Simulation summary

HSE06@PBE run on cesium oxide (Cs2O) (R-3m), (11-20) face, 10.7 Å film finished: calculated Eg^dir = 1.852 eV [expt.: bulk Cs2O (R-3m): smallest direct gap = 2.2 eV (powder, 4.2 K, optical absorption)]
r²SCAN run on (010) Ga2InAs3 surface (Cmc2_1), 10.6 Å film finished: calculated Eg^dir = 1.170 eV
HSE06@PBE run on (11-20) NbBiLi2O6 surface (R-3), 7.9 Å film finished: calculated Eg^dir = 2.479 eV
HSEsol run on Al2NP (P3m1), (11-20) surface, 3.5 Å film finished: calculated Eg^dir = 3.647 eV
HSE06@PBE run on (11-20) AlGa2As3 surface (P3m1), 6.1 Å film finished: calculated Eg^dir = 1.275 eV
HSE06@PBE run on (010) monoclinic zirconia surface (P2_1/c), 7.8 Å film finished: calculated Eg^dir = 3.555 eV [expt.: bulk ZrO2 (monoclinic, P21/c): smallest direct gap = 5.3 eV (electron energy loss spectroscopy)]
PBE+D3 run on Ge2N2O (Cmc2_1) finished: calculated Eg^dir = 2.721 eV
HSEsol run on (110) AlScN2 surface (P4/mmm), 8.6 Å film finished: calculated Eg^dir = 2.552 eV
PBE run on (001) NaCl-type sodium bromide surface, 11.9 Å film finished: calculated Eg^dir = 4.322 eV [expt.: bulk NaBr (Fm-3m): band gap = 7.1 eV]
HSEsol run on (110) zinc-blende SiGe surface, 5.9 Å film, hydrogen-capped finished: calculated Eg^dir = 2.146 eV
PBE run on lanthanum lutetium oxide (LaLuO3) (P2_1/m), (010) face, 5.6 Å film finished: calculated Eg^dir = 2.553 eV [expt.: bulk LaLuO3 (perovskite, Pnma): optical gap = 5.6 eV]
HSE06 run on (100) GeSc2Te4 surface (I-4m2), 5.8 Å film finished: calculated Eg^dir = 1.756 eV